We ran DFT (r2SCAN) on Ta₂O₅ (Cmmm) and found that its lowest ω_opt(Γ) (< 0 if imaginary) is -33.78 cm⁻¹.
When ordered Ti₂Ta₀.₅Nb₀.₅Mo₃ (Cm) is calculated with rVV10, the density of states N(E) averaged over approximately EF ± 0.4 eV is 0.932 states/eV per atom.
We ran DFT (PBEsol) on AgNbZr₂ (P4/mmm) and found that its directionally averaged resistivity–mean free path product is 9.221 10⁻¹⁶ Ω m², its ρλ figure of merit for basal-plane transport is 8.389 10⁻¹⁶ Ω m², its bulk resistivity × MFP, c direction is 11.50 10⁻¹⁶ Ω m², its ν (Hill average) is 0.366, its longitudinal wave speed cL in a polycrystal is 4.537 km s⁻¹ and its isotropic aggregate VS is 2.088 km s⁻¹.
When Hg₃CdBeS₅ (R3m) is calculated with SevenNet-l3i5+D3(BJ) (machine-learned potential), the atomic volume is 23.3 Å^3/atom.
Measurements on HfO2 (P21/c) find a volume of 11.53 Å³/atom (diffraction). When HfO₂ (C2/m) is calculated with PET-OMAD-S (machine-learned potential), the atomic volume is 14.3 Å^3/atom.
We ran PET-OMAD-S (machine-learned potential) on CuCa₃Sr (Pm3̄m) and found that its ΔEf is 0.00 eV/atom.
When SrBa₂SO₆ (Fm3̄m) (under 4.5 GPa) is calculated with DFT (r2SCAN) (remark: without LO-TO splitting), the highest optical phonon frequency at Γ is 776 cm⁻¹.
When MgRb₂Cl₂Br₂ (I4/mmm) is calculated with DFT (PBEsol), the elastic Debye temperature θD is 182.4 K.
We ran HSE12 on Zn₂AuHf (F4̄3m) and found that its density of states N(E) averaged over approximately EF ± 0.2 eV is 0.272 states/eV per atom and its average band velocity magnitude at EF is 8.734 10⁵ m/s.
When YAuNiGe2 (I-4m2) is calculated with DFT (PBEsol), the elastic stiffness constant C33 is 201.3 GPa, the elastic stiffness constant C44 is 44.25 GPa, the free-carrier plasma energy averaged over all directions is 4.970 eV, the in-plane Drude plasma frequency is 4.362 eV, the Drude plasma energy ħω_p along the c axis is 6.003 eV and the directionally averaged resistivity–mean free path product is 13.16 10⁻¹⁶ Ω m².
When ordered Sn₀.₅Si₀.₅P (I4̄2d) is calculated with DFT (PBEsol), the ΔEf is 0.01 eV/atom.
We ran hybrid DFT (HSE06) on ZnTlAlSe3Te (P1) (-1.5% biaxial strain in the (001) plane) and found that its first-shell Se bond distance (max.) is 2.688 angstrom and its out-of-plane strain ε⊥ for the (001) orientation is 1.455 %.
We ran BEEF-vdW on KYS2 (P-3m1) and found that its ΔEf is -1.96 eV/atom.
We ran DFT (PBEsol) on GaSrH₅ (P2₁) and found that its theoretical band gap Eg is 2.62 eV.
When InCu₂BSe₄ (I4̄) is calculated with PET-OMAD-S (machine-learned potential), the Voigt–Reuss–Hill shear modulus is 29.90 GPa, the aggregate Young's modulus Y (VRH) is 79.06 GPa, the elastic stiffness constant C11 is 99.14 GPa, the elastic stiffness constant C12 is 59.67 GPa, the elastic stiffness constant C13 is 61.27 GPa and the elastic stiffness constant C33 is 103.1 GPa.
When AlCdCuS₃ (Cm) is calculated with DFT (PBEsol), the ΔEf is -0.74 eV/atom.
When HfAuAl (F-43m) is calculated with PBE0, the theoretical smallest direct gap is 2.141 eV.
When ZnRh₃Ca₂ (R3̄m) is calculated with DFT (r2SCAN), the density ρ is 7.133 g/cc, the average nearest-neighbour interatomic distance is 2.737 angstrom, the unit-cell edge length a is 5.433 angstrom, the c lattice constant is 12.41 angstrom and the mean distance between the calcium site and the 16 closest atoms is 3.149 angstrom.
When ZrKF₅ (Immm) is calculated with DFT (PBEsol), the ΔEf is -3.52 eV/atom.
When CuPdBa₂ (Amm2) is calculated with DFT (PBEsol), the lowest ω_opt(Γ) (< 0 if imaginary) is 69.04 cm⁻¹, the electron-phonon coupling parameter is 0.341 and the mean free path of electrons at 300 K is 6.350 nm.
When ordered Hg₀.₅Zn₀.₅Se (Pmc2₁) is calculated with PET-OMat-S (machine-learned potential), the lowest ω_opt(Γ) (< 0 if imaginary) is 22.62 cm⁻¹.
When PtSe₂Cl₆ (P1̄) is calculated with vdW-DF3-opt2, the atomic volume is 26.2 Å^3/atom.
When Ti2ZrS4Se2 (P3m1) (-1% biaxial strain in the (0001) plane) is calculated with rVV10, the density of states N(E) averaged over approximately EF ± 0.2 eV is 0.223 states/eV per atom, the strain energy per atom is 1.849 meV per atom and the ⟨σ∥⟩ (tension positive) is -1.417 GPa.
Measurements on RbYS2 (R-3m) find a band gap of 4.04 eV (doped, band edge in photoluminescence excitation). When RbYS2 (R-3m) (at 1 GPa) is calculated with DFT (PBEsol), the theoretical band gap Eg is 2.10 eV.